When MoV2CrN4 in P3m1 (P3m1 ordered phase, 4% dissimilar pairs) is calculated with AM05 (remark: doubtful: it includes the strain energy of another functional's geometry), the energy of formation is -1.12 eV per atom.
When NiCo2Fe in I-4m2 ((001) plane strained biaxially by -1.6%) is calculated with PBEsol, the orbital moment of the most magnetic element is 0.048 μB, the energy relative to the unstrained cell is 5.103 meV/atom and the mean in-plane stress, positive in tension is -4.736 GPa.
We ran HSE06 on Tl2GeSe3 in P-1 (remark: doubtful) and found that its mean electron mass is 0.42 electron masses.
When PbTa2 in I4/mmm is calculated with PET-OMat-S (machine-learned potential) (remark: without LO-TO splitting), the top optical phonon is 157 cm⁻¹.
We ran LDA on BaBiO3 in Pm-3m and found that its density of states within about 0.2 eV of the Fermi level is 0.156 states/eV per atom.
When Cu2CdSiSe4 in I-42m is calculated with TASK, the theoretical band gap is 1.30 eV.
We ran SevenNet-0+D3(BJ) (machine-learned potential) on Na4UO5 in I4/m and found that its energy of formation is -2.46 eV per atom. When it is measured, the formation enthalpy is -2457 kJ/mol (298.15 K).
When ZnO in P3m1 is calculated with vdW-DF3-opt1, the mean electron mass is 0.12 electron masses. Measurements on ZnO (wurtzite, P63mc) find an electron mass of 0.28 m_e (isotropic).
We ran vdW-DF-C09 on AsSe in Cmc2_1 (at a pressure of 4.5 GPa) and found that its volume is 21.3 Å³ per atom. In experiments on AsSe (P21/c) at ambient pressure, the volume is 26.63 Å³/atom (diffraction).
When Ga2In2B4AsP7 in P1 (P1 ordered phase, 25% dissimilar pairs) is calculated with PBEsol, the energy relative to the P1 order with 32% unlike pairs is 21.44 meV/atom.
When Cd2Ga2O5 in R3m (+5.4% shear strain between [0001] and [11-20]) is calculated with r2SCAN, the mean distance to the nearest neighbour is 2.036 Å, the shortest distance from O to its first shell of neighbours is 1.898 Å and the longest distance from O to its first shell of neighbours is 2.217 Å.
When Nb3TiS4Se4 in P3m1 is calculated with rVV10, the lowest optical phonon at the zone centre (negative if imaginary) is 12.83 cm⁻¹.
We ran optPBE-vdW on Mo2La2C3 in C2/m and found that its energy of formation is -0.30 eV per atom.
We ran HISS on FeMn3B3C in Pm ((001) plane strained biaxially by +0.8%) and found that its theoretical band gap is 0.00 eV.
When AlScY2O6 in R-3 is calculated with GW (G₀W₀@HSE06), the theoretical band gap is 6.84 eV.
When Pt2HfY in P4/mmm is calculated with RPA@r²SCAN, the energy of formation is -1.12 eV per atom.
When InRh2Pu2 in P4/mbm (+0.8% [100] uniaxial strain) is calculated with HSE06, the theoretical band gap is 0.00 eV.
When Ni2PtCoSi5 in P3m1 is calculated with r2SCAN, the density of states within about 0.2 eV of the Fermi level is 0.362 states/eV per atom.
We ran r2SCAN on Ni2PtCo3 in P2/m (+2.25% [010] uniaxial strain) and found that its volume is 11.8 Å³ per atom.
We ran PBEsol on Mn3Si in Pm-3n (remark: doubtful) and found that its elastic Debye temperature is 585.3 K.
We ran PBEsol+SOC on CuPt5 in P-6m2 and found that its density of states within about 0.2 eV of the Fermi level is 1.226 states/eV per atom.
When CsHBr2 in I4/mcm (strained +0.75% in shear between [110] and [001]) is calculated with HSE06 (remark: doubtful), the hole mass (harmonic mean over directions) is 1.429 m_e.
When CoI3 in C2/m (-0.8% uniaxial strain along [010]) is calculated with r²SCAN+rVV10, the lattice constant a is 6.662 Å, the lattice constant b is 11.42 Å, the lattice constant c is 6.821 Å, the density is 5.905 g/cm³, the mean distance to the nearest neighbour is 2.588 Å and the shortest distance from I to its first shell of neighbours is 2.586 Å.
We ran PBEsol on GaCeO3 in R-3c and found that its theoretical band gap is 0.00 eV.